Simulation summary

[PBE] Zr2HfN3 (P-3m1, trigonal), (0001) biaxial strain, ε = +2%: cell parameter a = 3.298 Å, lattice parameter c = 15.62 Å, ρ_calc = 9.096 g/cm^3, mean distance to the closest neighbouring atom = 2.291 Å, smallest first-neighbour distance of hafnium = 2.269 Å, d_max from Hf to its first coordination shell = 2.280 Å
[PBE] fcc Co, (001) biaxial strain, ε = +2.4%: net spin moment = 1.68 μ_B/atom [experiment: unstrained Co (fcc, Fm-3m): saturation moment per atom 1.7 μB (approximate value)]
[PBE+U] rutile GeO2 (P42/mnm): atomic volume = 9.7 Å3/atom [experiment: volume 9.23 Å³/atom (diffraction)]
[PET-OMat-S (machine-learned potential)] In2SrS4 (Cccm, orthorhombic), shear strain of +3% between the [010] and [100] directions: strain energy Es = 1.192 meV/atom, shear stress component = 0.470 GPa
[r²SCAN] Zr3Sr2BaO9 (P-3m1, trigonal), keeping the BaSr2Ti3O9 lattice: lowest zone-center optical phonon frequency (negative if imaginary) = -232.3 cm^-1
[PBE+D3(BJ)] HfSSe (P-3m1, trigonal), ordering with P-3m1 symmetry, 38% of pairs unlike: atomic volume = 22.9 Å3/atom
[PBE] fluorite HfH2: ρ_calc = 11.41 g/cm^3, mean distance to the closest neighbouring atom = 2.043 Å, cell parameter a = 4.719 Å, mean bond length between the Hf site and its 8 nearest neighbours = 2.043 Å [experiment: HfH2 (I4/mmm): density 11.4 g/cm³]
[PBEsol+U] TiSiO4 (F-43m, cubic) (remark: doubtful): reciprocal of the direction-averaged inverse hole effective mass = 1.661 mₑ
[PBE] CdPbS2 (R-3m, rhombohedral): ΔHf = -0.53 eV per atom
[LDA] InSc3N4 (Cmmm, orthorhombic): atomic volume = 11.2 Å3/atom
[vdW-DF-cx] CdMgSe2 (R-3m, rhombohedral): elastic tensor component C33 = 112.2 GPa, elastic tensor component C44 = 41.17 GPa
[PBE] Co3Mn3N8 (R-3m, rhombohedral): N(E) within ~0.4 eV of EF = 0.653 states/eV per atom, spin polarization near EF = -9.62 %, largest local magnetic moment (spin contribution) = 2.193 μB
[HSE06@PBE] Ga6PN5 (P31m, trigonal), (0001) biaxial strain, ε = +1.5%: calculated energy band gap = 2.33 eV
[GFN1-xTB (tight binding)] Ti3LiS6 (P-3m1, trigonal), +3% (0001) biaxial strain, out-of-plane dimension fixed (remark: doubtful: it relaxed to a cell whose proportions differ from the given one's by over 8%): N(E) within ~0.2 eV of EF = 1.202 states/eV per atom, strain energy Es = 11.45 meV/atom, average in-plane stress (tensile positive) = 3.483 GPa
[PET-OMat-S (machine-learned potential)] α-NaFeO2-type InNaO2 (R-3m, rhombohedral), keeping the CuInO2 lattice (remark: without LO-TO splitting): ω_max(Γ) = 728 cm^-1
[MACE-MPA-0 (machine-learned potential)] TiMg2SiO6 (R3, rhombohedral): Voigt–Reuss–Hill shear modulus = 94.07 GPa, Young's modulus (Voigt–Reuss–Hill average) = 237.7 GPa, elastic tensor component C11 = 348.4 GPa, elastic tensor component C12 = 134.3 GPa, elastic tensor component C13 = 72.86 GPa, elastic tensor component C33 = 275.9 GPa